Crystal & Space group & Case & Theory & Remark & Calculated least direct gap [eV] & lab value \\
\hline
CsSmCdSe$_{3}$ & Cmcm & - & r2SCAN0 & 4f levels left out & 4.00 & band gap 2.47 eV (single crystal, (010) face) \\
Nb$_{3}$Br$_{8}$ & R$\bar{3}$m & - & HSE06 & - & 1.28 & optical gap 0.37 eV (layer-dimerized low-temperature phase, single crystal, FTIR transmission spectroscopy) \\
Sm$_{4}$GaSbS$_{9}$ & Aea2 & single point on the r2SCAN geometry & CAM-B3LYP & 4f levels left out & 5.92 & band gap 2.23 eV (orthorhombic) \\
KI & Fm$\bar{3}$m & - & PBEsol & - & 3.87 & band gap 6.3 eV (rocksalt, 80 K, direct, Γ15(3/2)-Γ1 interband threshold, optical absorption) \\
orthorhombic LaGaO$_{3}$ & - & - & r2SCAN0 & - & 6.91 & band gap 4.4 eV (orthorhombic perovskite) \\
hexagonal La2O3 & P-3m1 & - & RPBE & - & 4.07 & La2O3 (C-form, Ia-3): optical gap 5.6 eV (film, onset of strong absorption, UV absorption edge) \\
NbFeSb half-Heusler & - & - & PBEsol & - & 1.22 & - \\
rock-salt SrO & - & - & vdW-DF2 & - & 3.55 & smallest direct gap 5.79 eV (at X, at an unstated temperature, by optical measurements, on a single crystal) \\
monazite-type SrSeO$_{4}$ & - & single point on the r2SCAN geometry & QSGW with the vertex & - & 8.36 & - \\
K$_{2}$ReH$_{9}$ & P$\bar{6}$2m & - & PBE & - & 5.31 & - \\
AlN & - & single point on the r2SCAN geometry & G0W0 from r2SCAN & - & 6.36 & band gap 6.0 eV (wurtzite, 300 K) \\
Cs$_{2}$MgGe$_{3}$Se$_{8}$ & P2$_{1}$2$_{1}$2$_{1}$ & - & HSE06+D3 & - & 2.44 & band gap 2.04 eV (orthorhombic) \\
rock-salt LuN & - & single point on the r2SCAN geometry & r2SCAN0 & - & 2.54 & smallest direct gap 1.55 eV (optical absorption edge) \\
CaZn$_{2}$N$_{2}$ & P$\bar{3}$m1 & single point on the r2SCAN geometry & HSE06 & - & 1.89 & band gap 1.9 eV (crystalline CaZn2N2, powder, 300 K, optical absorption) \\
Pd3P2S8 & P-3m1 & on the r2SCAN+rVV10 structure & GLLB-SC & - & 2.71 & - \\
InCl$_{3}$ & C2/m & - & optB86b-vdW & - & 3.38 & - \\
tetragonal PbTiO$_{3}$ & P4mm & - & HSE06 & - & 3.98 & - \\
alpha-MoO$_{3}$ & - & after r2SCAN+rVV10 structural relaxation & DD-r2SCANH with spin-orbit coupling & - & 4.80 & MoO3 (orthorhombic alpha-MoO3, Pnma): smallest direct gap 3.2 eV (nanostructure, diffuse reflectance spectroscopy) \\
rock-salt NdN & - & - & r2SCANh & 4f levels left out & 0.72 & - \\
Cd$_{4}$As$_{2}$I$_{3}$ & Pa$\bar{3}$ & after r2SCAN+rVV10 structural relaxation & HSE06 with spin-orbit coupling & - & 2.19 & - \\
KIn(TeO$_{3}$)$_{2}$ & Pnma & single point on the r2SCAN geometry & DD-RSH-CAM with spin-orbit coupling & - & 5.37 & - \\
Ca3Al2Si3O12 & Ia-3d & - & r2SCANh & - & 6.85 & - \\
scheelite LiYF$_{4}$ & - & single point on the r2SCAN geometry & LC-ωPBE & - & 16.03 & band gap 10.48 eV \\
BaV$_{2}$O$_{6}$·H$_{2}$O & P2$_{1}$2$_{1}$2$_{1}$ & - & BLYP & it relaxed far from the starting structure & 3.02 & - \\
Te-I & - & after r2SCAN+rVV10 structural relaxation & LC-ωPBE & - & 4.62 & band gap 0.32 eV (hexagonal, electrical conductivity) \\
spodumene (LiAlSi$_{2}$O$_{6}$) & - & - & vdW-DF3-opt2 & - & 5.64 & - \\
spinel CdCr2S4 & Fd-3m & - & vdW-DF3-opt2 & - & 0.70 & - \\
wurtzite CdS & P6$_{3}$mc & - & HSE06 & - & 2.18 & band gap 2.42 eV \\
AsI3 & R-3 & - & r2SCAN0 & - & 3.98 & - \\
Na2In2GeS6 & Cc & - & optB86b-vdW & - & 2.18 & band gap 3.17 eV (powder, 298 K, UV-vis diffuse reflectance) \\
NaInO$_{2}$ & R$\bar{3}$m & single point on the r2SCAN geometry & HSE06 & - & 3.67 & band gap 3.9 eV (rhombohedral delafossite, powder, diffuse reflectance spectroscopy) \\
Ba3Bi2TeO9 & P-3c1 & on the r2SCAN structure & LC-ωPBE & - & 7.89 & - \\